Simulation summary

HfVO<sub>4</sub>, (010)-cut slab, about 13 Å thick ({110} on the underlying tetragonal axes), with Se for the outermost O / DFT-PBEsol / electron work function: 5.21 eV
zinc monoxide (ZnO), (10-10)-cut slab, about 8 Å thick, with Se for the outermost O / PBE+D4 / electron work function: 4.13 eV
tetragonal WSi2 [I4/mmm], V substituting for W, 1 in 9 / DFT-PBEsol / substitutional energy: -0.36 eV
Cd<sub>3</sub>S<sub>2</sub>Se [#156], substitutional Al on the Cd site (site 5 of 6), 1 in 18 / DFT-PBE / lattice parameter a: 4.245 Å / c: 20.77 Å / doped-site bond distance d<sub>avg</sub>, averaged over the 4 nearest neighbours: 2.444 Å / atomic volume change ΔΩ/Ω<sub>0</sub>: -0.276 %
SnSi<sub>2</sub>Ge<sub>3</sub> (100) surface [#31], 8.2 Å film, hydrogen-capped / HSE06@PBE / calculated lowest direct band-gap energy E<sub>dir</sub>: 1.883 eV
TaMoO<sub>4</sub> [#6] / rev-vdW-DF2 / V/N: 12.0 Å³ per atom
AgIr [#123] / PET-OMat-S (machine-learned potential) / V/N: 16.1 Å³ per atom
In<sub>2</sub>Al<sub>2</sub>As<sub>3</sub>Sb [#160], neutral antisite In on the Sb sublattice, 32-atom cell / DFT-PBE / net magnetic moment of the simulation cell (spin only): 0.000 μB / largest on-site spin moment: 0.000 μB
Cu2Sb-type manganese aluminum germanide [#129] / vdW-DF2 / density of electronic states g(E) within roughly 0.2 eV on either side of the Fermi level: 0.514 states/eV per atom / spin polarization ratio near the Fermi energy: -5.14 % / largest on-site spin moment: 2.090 μB; vs experiment: ordered moment 1.4 μB (powder, for Mn, neutron diffraction)
Y<sub>2</sub>Al<sub>5</sub>In [#139] / PET-MAD-S 1.6 (machine-learned potential) / V/N: 20.0 Å³ per atom
SnSiC2 [P63mc], Bi substituting for Sn, 25% Bi / rSCAN / net magnetic moment of the simulation cell (spin only): 1 μB / largest on-site spin moment: 0.263 μB
La<sub>5</sub>Sb<sub>3</sub> [#193], neutral La self-interstitial, 32-atom cell / DFT-r2SCAN (remark: doubtful: the result may have an error that comes from the set-up or the analysis) / maximum atomic displacement in the host lattice: 2.349 Å
AgGaBr<sub>4</sub> [#12] / HSE06@PBE / calculated lowest direct band-gap energy E<sub>dir</sub>: 2.407 eV
ScAlN<sub>2</sub> (110) surface [#123], 4.3 Å film / LDA (VWN) (remark: doubtful: it includes the strain energy of another functional's geometry) / surface energy γ: 1.41 J/m^2
Zr<sub>3</sub>C<sub>2</sub> (0001) surface [#167], 8.0 Å film / SevenNet-l3i5 (machine-learned potential) / surface energy γ: 0.74 J/m^2
Ba<sub>2</sub>TiNbO<sub>6</sub> [#123] / DFT-PBEsol / second-order elastic constant C<sub>33</sub>: 337.9 GPa / second-order elastic constant C<sub>44</sub>: 102.8 GPa / polycrystalline Poisson's ratio ν (Hill average): 0.252 / isotropic aggregate V<sub>P</sub>: 7.046 km/s / polycrystalline shear wave velocity: 4.058 km/s / θ<sub>D</sub>^el: 570.0 K
Ti8CN3 [C222] / SCAN (remark: doubtful: it includes the strain energy of another functional's geometry) / formation energy from the elements: -1.29 eV per atom
4H-metallic silver (10-10) surface, 7.4 Å film / DFT-PBEsol / mean NN distance: 2.830 Å / height difference between the highest and lowest nuclei in the film: 6.316 Å / shortest interatomic distance d<sub>min</sub>: 2.798 Å
wurtzite aluminium nitride (10-10) surface, 5.4 Å film / DFT-PBEsol / EA: 3.32 eV; vs experiment: AlN (wurtzite, P63mc): electron affinity 1.9 eV (298 K)
β-tin-type indium monoantimonide (100) surface [#119], 14.5 Å film / PBEsol+D3(BJ) / density of electronic states g(E) within roughly 0.2 eV on either side of the Fermi level: 0.457 states/eV per atom
ScGa<sub>2</sub>Al<sub>3</sub>N<sub>6</sub> (010) surface [#12], 13.4 Å film / DFT-r2SCAN / surface energy γ: 2.98 J/m^2
Al<sub>2</sub>InGa<sub>3</sub>Sb<sub>6</sub> [#157] / PET-OMAD-S (machine-learned potential) / formation energy from the elements: -0.10 eV per atom
Ge2N2O [Cmc21], (010) surface, 11.7 Å film / DFT (LDA) (remark: doubtful: it includes the strain energy of another functional's geometry) / surface energy γ: 1.74 J/m^2
CuPt-ordered GaAlAs2 [R3m], (11-20) surface, 4.1 Å film / PET-OMAD-S (machine-learned potential) / surface energy γ: 0.62 J/m^2